hexagonal YAl2 intermetallic in P6/mmm by MACE-MPA-0 (machine-learned potential) → lowest optical phonon at the zone centre (negative if imaginary) 143.4 cm⁻¹
tetragonal Ta3Pd2 intermetallic in I4/mmm by EAM (force field) (remark: without LO-TO splitting) → top optical phonon 160 cm⁻¹
SrAg2Y in Fm-3m by DFT (LDA) → elastic constant C44 26.31 GPa, Poisson's ratio (Hill average) 0.329, longitudinal speed of sound in a polycrystal 3.659 km/s, transverse speed of sound in a polycrystal 1.848 km/s, elastic Debye temperature 213.6 K
D022 Ga3Nb, ε_[001] = -0.8%, uniaxial by DFT-r2SCAN (remark: without LO-TO splitting) → top optical phonon 248 cm⁻¹
monoclinic ScO2 (scandium oxide) in C2/m, ε_[100] = +3%, uniaxial by HSE06+BSE → binding energy of the lowest direct exciton 0.709 eV, energy of the lowest bright exciton 4.564 eV, refractive index at 589 nm with excitons 2.173
Sr2Zn3Ge in Pmm2 by AM05 → energy of formation -0.31 eV per atom
tetragonal Ag3AuAl4 intermetallic in P4/mmm by DFT-HSE06 → density of states within about 0.2 eV of the Fermi level 0.220 states/eV per atom
monoclinic ordered Sc0.5Al0.25Ga0.25N in C2/m by DFT-HSE06 → computed smallest direct gap 2.825 eV, hole mass (harmonic mean over directions) 0.608 m_e, shear modulus (Hill average) 141.2 GPa, Young's modulus (Hill average) 353.2 GPa, Poisson's ratio (Hill average) 0.251, longitudinal speed of sound in a polycrystal 9.191 km/s
CoPtCu10 in C2/m by DFT-PBEsol → volume 11.6 Å³ per atom
cubic PtPd6Au intermetallic in Fm-3m by r²SCAN+SOC → volume 15.2 Å³ per atom
rhombohedral LiMg3Ge8 (lithium magnesium germanide) in R-3m by DFT-r2SCAN → lowest optical phonon at the zone centre (negative if imaginary) 77.79 cm⁻¹
tetragonal LaNiSn intermetallic in P4/nmm by optB88-vdW → energy of formation -0.42 eV per atom
rhombohedral Lu3InS6 (lutetium indium sulfide) in R3 by SCAN+rVV10 → hole mass (harmonic mean over directions) 0.534 m_e
CoO2Pt delafossite, (10-10) biaxial strain, ε = +1.5% by DFT-r2SCAN → strain normal to the (10-10) plane -1.147 %
hexagonal MgPd2Ag3 intermetallic in P6/mmm by DFT-r2SCAN → volume 18.6 Å³ per atom
orthorhombic Cs4AuBr3 (cesium gold bromide) in Cmmm by DFT (LDA) → volume 42.7 Å³ per atom
Nb3As in Pm-3n by WC → volume 16.5 Å³ per atom [experimental value: Nb3As (P42/n): volume = 17.22 Å³/atom (diffraction)]
tetragonal Ta2VAlN2 (tantalum vanadium aluminum nitride) in P4/nmm by PBEsol+DMFT → largest lasting moment of a d shell in the paramagnet 0.214 μB, largest instantaneous moment of a d shell 1.814 μB, mass enhancement of the quasiparticles 1.120
monoclinic ordered Sn0.1Si0.3Ge0.6 in Cm, sheared by +1.12% between the [010] and [100] axes by DFT-r2SCAN → lowest optical phonon at the zone centre (negative if imaginary) 70.14 cm⁻¹
rhombohedral GaGeSbSe4 in R3m by DFT-r2SCAN → density of states within about 0.2 eV of the Fermi level 0.140 states/eV per atom
monoclinic MgC2 (magnesium carbide) in C2/m by DFT-r2SCAN → lowest optical phonon at the zone centre (negative if imaginary) 153.0 cm⁻¹
cubic TaMnFeSn intermetallic in F-43m by DFT-HSE06 → energy of formation 0.45 eV per atom
orthorhombic TaTiC2 (tantalum titanium carbide) in Pmmn by DFT-r2SCAN → electron-phonon coupling constant λ 0.520, electrons' mean free path at 300 K 6.361 nm
cubic ZrNbAl4 intermetallic in F-43m by DFT-r2SCAN → density 4.860 g/cm³, mean distance to the nearest neighbour 2.751 Å, lattice constant a 7.363 Å, mean distance from the Zr site to its 16 nearest neighbours 3.086 Å
hexagonal GeN2Ti3 in P63/mmc by PET-MAD-S 1.6 (machine-learned potential) → elastic constant C44 137.0 GPa, Poisson's ratio (Hill average) 0.250, longitudinal speed of sound in a polycrystal 7.584 km/s, transverse speed of sound in a polycrystal 4.379 km/s, elastic Debye temperature 638.5 K
rhombohedral KAl2NbO6 (potassium aluminum niobium oxide) in R3 by MACE-MPA-0 (machine-learned potential) → energy of formation -2.66 eV per atom
rock-salt PbTe, uniaxial strain ∥ [110]: +2.25%, transverse dimensions constant by DFT-r2SCAN (remark: without LO-TO splitting) → top optical phonon 17 cm⁻¹ [experimental value: unstrained PbTe (rocksalt, Fm-3m): highest zone-centre phonon = 25.81 cm⁻¹ (single crystal, 100 K, inelastic neutron scattering)]
hexagonal HI2Nd in P63/mmc, sheared by +1.5% between the [11-20] and [0001] axes by rVV10 → mean distance to the nearest neighbour 2.818 Å, shortest distance from I to its first shell of neighbours 3.235 Å, longest distance from I to its first shell of neighbours 3.242 Å
tetragonal HNa2P in I4mm by DFT-PBEsol (remark: doubtful) → lowest optical phonon at the zone centre (negative if imaginary) 135.2 cm⁻¹
orthorhombic KCuO (potassium copper oxide) in Cmcm by HSE03 → lowest optical phonon at the zone centre (negative if imaginary) 15.17 cm⁻¹
hexagonal AsN2PTa4 in P-6m2 by DFT-PBEsol → elastic constant C33 392.7 GPa, elastic constant C44 122.8 GPa, Poisson's ratio (Hill average) 0.328, longitudinal speed of sound in a polycrystal 5.239 km/s, transverse speed of sound in a polycrystal 2.648 km/s, elastic Debye temperature 372.1 K
TiNbCu3Al in Amm2 by DFT-PBEsol → computed band gap 0.00 eV